We ran DFT (r2SCAN) on Be2HgSeTe3Zn in Pmm2, No. 25 and found that its G_VRH is 28.17 GPa, its E_Hill is 72.15 GPa, its ν_VRH is 0.281, its longitudinal sound speed in the polycrystalline material is 3.904 km s⁻¹ and its transverse acoustic velocity vT in polycrystalline form is 2.155 km s⁻¹. When AlCu2Ga4InLa2 in Pmm2, No. 25 (same cell size and shape as La2Au2AlInGa4) is calculated with DFT (r2SCAN), the θD from elastic constants is 299.7 K. We ran AM05 on Al2FeHg2Mn3 in Fmmm, No. 69 (same cell size and shape as Mn3FeZn2Al2) and found that its total magnetic moment per atom is 1.15 μB/atom. When As2Ni2Yb in I4/mmm, No. 139 is calculated with DFT (LDA), the density of states within about 0.2 eV of the Fermi energy is 0.496 states/eV per atom. When Bi2WO6 (bismuth tungstate) in Aea2, No. 41 (-4.5% (001) biaxial strain) is calculated with GAM, the directional harmonic mean hole mass ⟨1/mh*⟩⁻¹ is 2.961 m₀. We ran DFT (r2SCAN) on SSbSc2 in Pmmn, No. 59 and found that its θD from elastic constants is 396.0 K. We ran SCAN+rVV10 on Sr2Ta2O7 (strontium pyrotantalate) in C2/m, No. 12 and found that its calculated band gap Eg is 4.92 eV. When Sr2Ta2O7 (Cmcm) is measured, the band gap is 4.6 eV (powder). We ran DFT (LDA) on RuCo8 in I4/mmm and found that its total magnetic moment per atom is 1.19 μB/atom. We ran hybrid DFT (HSE06) on wurtzite zinc telluride (+3% (11-20) biaxial strain) and found that its calculated lowest direct band-gap energy E_dir is 1.746 eV, its directional harmonic mean hole mass ⟨1/mh*⟩⁻¹ is 0.272 m₀, its E(ε) − E(0) is 14.20 meV per atom and its mean in-plane stress σ∥ (positive = tensile) is 2.635 GPa. As measured, ZnTe (P63mc) has a band gap of 2.3 eV (nanostructure, micro-photoluminescence of single nanowires at room temperature). As measured, unstrained ZnTe (phase not stated) has a hole mass of 0.6 m_e (directional geometric average mass). We ran DFT (r2SCAN) on AsSc2Te in R-3m, No. 166 (+1% uniaxial strain parallel to [11-20]) and found that its lattice parameter c is 19.99 Å, its density is 5.267 g/cm³, its mean nearest-neighbour distance is 2.775 Å, its shortest Sc–X distance (X in the first shell) is 2.704 Å, its distance from Sc to its farthest first-shell neighbor is 2.998 Å and its mean ε_trans is -0.253 %. When Ni7Pt in Cmmm, No. 65 (+1.6% (001) biaxial strain) is calculated with DFT (PBEsol), the total magnetic moment per atom is 0.60 μB/atom. We ran PET-OMat-S (machine-learned potential) on InLa4Sn3Zn4 in Pm, No. 6 and found that its min. optical phonon freq. at Γ (imag. as negative) is 58.57 cm⁻¹. When MgMnO6Te in P312, No. 149 (at p = 6 GPa) is calculated with DFT (r2SCAN) (remark: not the ground state), the average electron effective mass is 1.05 m₀. We ran DFT (r2SCAN) on ordered Mn8Sn0.5Ge0.5 in C2/m, No. 12 and found that its average Sn-site bond length (12 nearest neighbors) is 2.659 Å. We ran PET-OMat-S (machine-learned potential) on bcc thallium and found that its V/N is 31.4 A^3/atom. In experiments on Tl (Im-3m), the volume is 29.25 Å³/atom (diffraction). When IrRu5 in Cmmm (at 12 GPa) is calculated with MACE-MPA-0 (machine-learned potential), the V/N is 13.7 A^3/atom. When SrMnGa3 in Pm-3m is calculated with PBE0-1/3, the V/N is 22.5 A^3/atom. We ran TASK on AlN4ScY2 in Pmm2, No. 25 and found that its directional harmonic mean hole mass ⟨1/mh*⟩⁻¹ is 0.327 m₀. We ran DFT (r2SCAN) on TiIr2Ni in I-4m2 and found that its V/N is 13.6 A^3/atom. We ran PET-OMat-S (machine-learned potential) on PbZr in I41/amd, No. 141 and found that its V/N is 24.3 A^3/atom. We ran HSE06+D3 on C5H10N2Se2 in C2/c, No. 15 and found that its average Se-site bond length (2 nearest neighbors) is 2.006 Å. We ran r2SCAN+SOC on CrHf2Mn in Fm-3m, No. 225 (-1% uniaxial strain parallel to [111]) and found that its density of states within about 0.2 eV of the Fermi energy is 0.650 states/eV per atom, its largest local spin magnetic moment μ_spin is 2.685 Bohr magnetons and its largest orbital moment magnitude on any atom is 0.091 Bohr magnetons. We ran HSE06+BSE on AsCaO6P in P312, No. 149 and found that its binding energy Eb of the lowest-energy direct exciton is 1.414 eV, its E_opt (first bright exciton) is 5.361 eV and its 589 nm refractive index with excitonic contributions included is 1.812. We ran DFT (r2SCAN) on FeIr8 in I4/mmm, No. 139 (+3% (001) biaxial strain) and found that its V/N is 14.5 A^3/atom. When CsGaTe2 in Ama2, No. 40 (applied [100]–[001] shear of +1.5%) is calculated with hybrid DFT (HSE06), the average electron effective mass is 0.74 m₀. We ran DFT (r2SCAN) on SrAg3 in R-3m and found that its density of states within about 0.2 eV of the Fermi energy is 0.346 states/eV per atom and its ⟨vF⟩ is 8.523 10⁵ m/s. When CdBi2O4 in C2/m is calculated with hybrid DFT (HSE06), the lattice parameter a is 12.19 Å, the lattice parameter b is 3.380 Å, the lattice parameter c is 6.581 Å, the density is 8.604 g/cm³, the mean nearest-neighbour distance is 2.205 Å and the angle β between the conventional lattice vectors a and c is 122.2 degrees. When NiSbV in P63/mmc, No. 194 is calculated with hybrid DFT (HSE06), the calculated band gap Eg is 0.00 eV. When RhTa2Te6 in C2/m, No. 12 is calculated with rVV10, the density is 8.201 g/cm³, the mean nearest-neighbour distance is 2.736 Å, the lattice parameter a is 15.26 Å, the lattice parameter b is 3.668 Å, the lattice parameter c is 9.222 Å and the angle β between the conventional lattice vectors a and c is 105.1 degrees. When Cs2O in R-3m is calculated with HSE06+D3(BJ), the calculated band gap Eg is 2.08 eV. Experiment gives Cs2O (phase not stated) a band gap of 2.0 eV (film, n-doped surface layer). When CaOsFeO6 in P-31m (on the lattice of BaOsFeO6) is calculated with mBEEF, the density of states within about 0.4 eV of the Fermi energy is 0.419 states/eV per atom, the spin polarisation of the electronic states near the Fermi level is -38.66 % and the largest local spin magnetic moment μ_spin is 2.107 Bohr magnetons. When CoGeIrSi3 in R3m, No. 160 is calculated with DFT (r2SCAN), the density of states within about 0.2 eV of the Fermi energy is 0.314 states/eV per atom, the G_VRH is 58.43 GPa, the E_Hill is 156.9 GPa, the elastic stiffness coefficient c11 is 243.9 GPa, the elastic stiffness coefficient c12 is 136.9 GPa and the elastic stiffness coefficient c13 is 130.3 GPa.